DFT results

When Zr8W (I4/mmm) (+1% biaxial strain in the (001) plane) is calculated with PET-MAD-S 1.6 (machine-learned potential), the volume is 22.5 Å³/atom.

When Mg2 Se1 Te1 (Pmn2_1) (Pm-ordered, unlike-pair fraction 50%) is calculated with r2SCAN, the volume is 29.7 Å³/atom.

When I1 Ni1 O6 Rb1 (P312) (pressurized to 3 GPa) is calculated with r2SCAN, the volume is 14.5 Å³/atom.

We ran r2SCAN on Mn2W3Sn (Cmmm) and found that its volume is 16.0 Å³/atom.

We ran r2SCAN on Sb2 Zn3 (C2/m) and found that its volume is 25.3 Å³/atom.

When Ga1 N2 Ti3 (P6_3/mmc) (pressurized to 2.5 GPa) is calculated with HISS, the volume is 11.3 Å³/atom.

When F1 Mg6 N1 Si1 Sn1 (F-43m) is calculated with r2SCAN, the volume is 16.4 Å³/atom.

We ran PBEsol on Mn2V3Pt2Ni3 (P4/mmm) and found that its volume is 12.5 Å³/atom.

We ran MACE-MPA-0 (machine-learned potential) on Cd6 Mg2 Sr1 (Immm) and found that its volume is 25.2 Å³/atom.

We ran PET-OMat-S (machine-learned potential) on Co1 In1 O6 Sr1 (P-31c) and found that its volume is 14.4 Å³/atom.

When Ba2InBiO6 (Fm-3m) is calculated with r2SCAN, the volume is 15.2 Å³/atom.

When AlN (Fm-3m) (+0.75% uniaxial strain along [001]) is calculated with r2SCAN, the volume is 8.2 Å³/atom. When unstrained AlN (P63mc) is measured, the volume is 10.43 Å³/atom (diffraction).

When Cu4 Mn1 Zn5 (P4/mmm) is calculated with PBEsol, the volume is 12.4 Å³/atom.

We ran r2SCAN+D3(BJ)-ATM on P3 S1 Sc4 (Cmmm) (+1.6% (100) biaxial strain) and found that its volume is 18.7 Å³/atom.

We ran PBEsol on Co2 Ni4 Pd1 Pt1 (P-4m2) and found that its volume is 11.6 Å³/atom.

When Sb4Te3 (R-3m) is calculated with rev-vdW-DF2, the volume is 32.2 Å³/atom. When it is measured, the volume is 31.50 Å³/atom (293 K, diffraction).

When S2 Se2 Ti1 Zr1 (C2/m) is calculated with rev-vdW-DF2, the volume is 22.2 Å³/atom.

We ran rigid-ion Morse (force field) on Ba3 Ni1 O4 (R-3c) (-0.5% (0001) biaxial strain) and found that its volume is 18.8 Å³/atom.

When Ti4Co3IrAs4 (P-43m) is calculated with PET-OMat-S (machine-learned potential), the volume is 15.4 Å³/atom.

When Co4ZnGaN2 (P-6m2) is calculated with r2SCAN+rVV10, the volume is 9.9 Å³/atom.

When Cs1 F6 La1 Pb1 (P3) (P3-ordered, unlike-pair fraction 60%) is calculated with HSE06, the volume is 17.4 Å³/atom.

When Rh2O3(II)-type Fe2O3 (Pbcn) (-1.5% (100) biaxial strain) is calculated with SevenNet-0 (machine-learned potential), the volume is 10.1 Å³/atom. As measured, unstrained Fe2O3 (R-3c) has a volume of 10.06 Å³/atom (diffraction).

When Li2 Mg1 S4 Ti1 (I-4) is calculated with PBEsol, the volume is 21.2 Å³/atom.

We ran SCAN on Pb1 Sn3 Te4 (Pm-3m) and found that its volume is 32.4 Å³/atom.

When Au1 In1 Sc1 (P-62m) is calculated with optPBE-vdW, the volume is 21.0 Å³/atom.

When Li2Sn2Te3 (P21/c) is calculated with PBEsol, the volume is 28.1 Å³/atom.

We ran HSE06 on Pt2 Sn1 Sr5 (I4/mcm) and found that its volume is 33.1 Å³/atom.

We ran r2SCAN+D3(BJ) on Bi2Te3-type In2Te3 (R-3m) (pressurized to 0.5 GPa) and found that its volume is 30.4 Å³/atom. As measured, In2Te3 (F-43m) at ambient pressure has a volume of 35.18 Å³/atom (diffraction).

We ran BEEF-vdW on Hf1 S8 Sn1 V2 (P2/m) (remark: doubtful: it relaxed to a cell whose proportions differ from the given one's by over 8%) and found that its volume is 22.2 Å³/atom.

When Co2 In1 Sr2 (Immm) (FM state) is calculated with r2SCAN+rVV10, the volume is 24.8 Å³/atom.

We ran r2SCAN+D3(BJ) on C18H12Br4 (P-1) and found that its volume is 12.6 Å³/atom.

When Cu1 La2 O2 Pd1 Sb2 (P-4m2) is calculated with MACE-MPA-0 (machine-learned potential), the volume is 20.6 Å³/atom.